| formula | space group | case | measured | functional | remark | result |
|---|---|---|---|---|---|---|
| K2Ag4Se3 | C2/m | - | - | r2SCAN+rVV10 | - | net magnetic moment 0.0 μB/atom |
| NpRu2Si | Fm-3m | - | - | DFT-r2SCAN | - | bulk modulus 204 GPa |
| Ga2GeTe | I-42d | - | - | DFT-PBE | - | net magnetic moment 0.0 μB/atom |
| KAlTe2 | I4/mcm | - | - | DFT-PBE | - | volume 34 Å³/atom |
| Be2SiC2 | P-4m2 | - | - | DFT-r2SCAN | - | density 2.85 g/cm³; energy above competing phases 104 meV/atom; cohesive energy 5.69 eV/atom |
| MgNiH4 | I4/mcm | - | - | the learned potential PET-OMATPES, at its own relaxed structure and not DFT's | - | volume in a learned potential, at its own relaxed structure 7.60 Å³ per atom; formation energy in a learned potential, at its own relaxed structures -0.003 eV per atom; energy above rivals in a learned potential, at its own relaxed structures 174 meV per atom |
| NaMnS2 | I-42d | - | - | DFT-r2SCAN | - | volume 21 Å³/atom |
| Cr(SeO4)F | C2/c | - | - | r2SCAN+U | - | volume 12 Å³/atom |
| CuTcO4 | I-4 | - | - | DFT-r2SCAN | - | volume 20 Å³/atom |
| TaMoTe4 | Pm | - | - | r2SCAN+rVV10 | - | formation energy -0.3 eV/atom |
| MnFe2S4 | I-42m | - | - | r2SCAN+rVV10 | - | density 3.42 g/cm³; energy above competing phases 74 meV/atom; cohesive energy 4.30 eV/atom |
| NaEuO2 | I41/amd | U: 5, valence: 3 | - | r2SCAN+U, with Eu³⁺ and U = 5 eV | - | position of the highest filled 4f level by r2SCAN+U -3.6 eV; position of the lowest empty 4f level by r2SCAN+U 2.2 eV |
| Na2Sn2O3 | I213 | - | - | r2SCAN+rVV10 | the crystal is unstable | oxidation limit against Na 1.06 V; reduction limit against Na 2.53 V; width of the voltage window against Na -1.47 V |
| Pb2AlBr7 | P1 | - | - | DFT-r2SCAN | - | volume 37 Å³/atom |
| LiScSi2O6 | C2/c | - | - | DFT-r2SCAN | - | formation energy -3.2 eV/atom |
| K3Ni2O4 | Cmcm | - | - | r2SCAN+rVV10 | the magnetic order is undecided | net magnetic moment 0.1 μB/atom |
| ZnGeAs2 | P-4m2 | - | ZnGeAs2 (I-42d): volume = 22.40 Å³/atom (diffraction) | DFT-r2SCAN | - | volume 23 Å³/atom |
| CrBr3 | R-3 | - | volume = 25.74 Å³/atom (diffraction) | r2SCAN+rVV10 | - | volume 26 Å³/atom |
| Na2PtH4 | P4/mmm | - | - | DFT-r2SCAN | - | net magnetic moment 0.0 μB/atom |
| YIr2Si2 | P4/nmm | - | volume = 16.12 Å³/atom (293 K, diffraction) | DFT-PBE | - | volume 17 Å³/atom |
| LuPdAl2 | Cmcm | - | - | DFT-r2SCAN | - | volume 18 Å³/atom |
| ThHf2Te6 | P-31m | - | - | DFT-HSE06 | - | calculated band gap 0.9 eV |
| WCoB | Pnma | - | - | r2SCAN+rVV10 | - | net magnetic moment 0.0 μB/atom |
| LaRhAl4 | Pmma | no spin | - | DFT-r2SCAN | - | volume 19 Å³/atom |
| GdLuMn2I | P63mc | - | - | r2SCAN+rVV10 | - | largest atomic moment 7.22 μB; magnetisation 0.00 T; size of the spin polarisation at Fermi level 0.0 % |
| ScU3Sb2Te3 | P63/mcm | - | - | r2SCAN+rVV10 | - | largest atomic moment 2.84 μB; magnetisation 0.46 T; size of the spin polarisation at Fermi level 78 %; lead of parallel spins over the best other order 13 meV per magnetic atom |
| Co2B | Fddd | - | Co2B (I4/mcm): saturation moment per atom = 0.507 μB (printed per 3d atom) | DFT-r2SCAN | - | net magnetic moment 0.9 μB/atom |
| LaAuO | P4/nmm | - | - | DFT-HSE06 | - | calculated band gap 0.3 eV |
| TlMn3Te4 | P63/mmc | - | - | DFT-r2SCAN | - | largest atomic moment 4.34 μB; magnetisation 0.23 T; size of the spin polarisation at Fermi level 68 %; lead of parallel spins over the best other order -22 meV per magnetic atom |
| LaAlF6 | Fm-3m | - | - | DFT-r2SCAN | - | volume 18 Å³/atom |
| Ti3Mo | Immm | - | - | DFT-r2SCAN | - | calculated band gap 0.0 eV |
| Rb4CrO(CO3)2(HCO3) | Pm | - | - | r2SCAN+U | - | density 3.47 g/cm³ |